Simulation summary

compound; space group; case; method; remark; result; measured
Cu₂BaS₂; I4₁/amd, no. 141; -; r²SCAN; -; volume 25 Å³ per atom; Cu2BaS2 (Pnma): volume = 19.67 Å³/atom (diffraction)
RuPSe; P2₁/c, no. 14; -; HSE; -; volume 16 Å³ per atom; -
SnCu₂Pd₂; I4mm, no. 107; -; r²SCAN; -; volume 15 Å³ per atom; -
TlHGeF₆; P1, no. 1; -; GGA-PBEsol; doubtful; volume 16 Å³ per atom; -
SnSiO₄; I4̄, no. 82; under an applied pressure of 5 GPa; r²SCAN; -; change in volume -22.99 %; -
PNO; I2₁2₁2₁, no. 24; -3% biaxial strain parallel to (010); PBEsol on HSE06 bands + spin-orbit coupling; -; "electron mobility at 300 K (mean over directions) 117.9 cm²/(V s); electron mobility at 300 K (in the strained plane, on average) 106.2 cm²/(V s); electron mobility at 300 K (normal to the strained plane) 141.4 cm²/(V s)"; -
Zn₃CdMgSe₅; R3m, no. 160; -; GGA-PBEsol; -; bulk modulus 57 GPa; -
SnCsS₃; P1̄, no. 2; -; HSE; -; theoretical band gap 2.8 eV; band gap = 2.44 eV (triclinic)
NiSi2P3; Imm2; -; r²SCAN; -; longest distance from P to its first shell of neighbours 2.275 Å; -
Sr5MgS6; C2/m; -; PET-OMat-S (machine-learned potential); -; volume 26 Å³ per atom; -
MgHgSe2; P4/mmm; -; LDA; -; volume 21 Å³ per atom; -
CdSnGeZnO₄; Pm, no. 6; -; MACE-MPA-0 (machine-learned potential); -; volume 16 Å³ per atom; -
TiS₃ (titanium trisulphide); P2₁/m, no. 11; -; BEEF-vdW; -; volume 20 Å³ per atom; volume = 18.12 Å³/atom (293 K, diffraction)
pyrite-type titanium(IV) oxide; Pa3̄, no. 205; -; r2SCAN+D3(BJ)-ATM; -; highest zone-centre vibration of the computed cell 691.3 cm⁻¹; -
Bi₂Ni; C2/m, no. 12; -; GGA-PBEsol; without LO-TO splitting; highest zone-center phonon 217 cm⁻¹; -
CdPbF6; R-3; on the lattice of MgPbF6; HSE; -; lowest optical phonon at the zone centre (negative if imaginary) 96.43 cm⁻¹; -
As₄Te₃; R3̄m, no. 166; under an applied pressure of 1.5 GPa; r2SCAN+D3(BJ); without LO-TO splitting; highest zone-center phonon 231 cm⁻¹; -
CoMn; Pmma, no. 51; under an applied pressure of 8 GPa; GGA-PBEsol; -; theoretical band gap 0.0 eV; -
AgAuTe2; P3m1; -; HSEsol+SOC; -; volume 29 Å³ per atom; -
SnLa₂MgO₆; R3̄, no. 148; +2.4% strain applied along the [0001] axis; r2SCAN+D3(BJ)-ATM; -; "energy relative to the unstrained cell 4.881 meV/atom; uniaxial stress, positive in tension 5.011 GPa"; -
Sc2SnO; R-3m; -; r2SCAN+D3(BJ)-ATM; -; formation energy -1.9 eV per atom; -
Mg₃BN₃ (magnesium boronitride); P4/mmm, no. 123; +2% strain along the [001] axis, no transverse cell relaxation; PET-OMAD-S (machine-learned potential); -; "energy relative to the unstrained cell 3.452 meV/atom; uniaxial stress, positive in tension 5.088 GPa"; -
WC (tungsten monocarbide); P2₁/m, no. 11; -; GGA-PBEsol; -; density of states within about 0.4 eV of the Fermi level 0.412 states/eV per atom; -
W₂N (ditungsten nitride); P6₃/mmc, no. 194; -; r²SCAN; -; density of states within about 0.2 eV of the Fermi level 0.575 states/eV per atom; -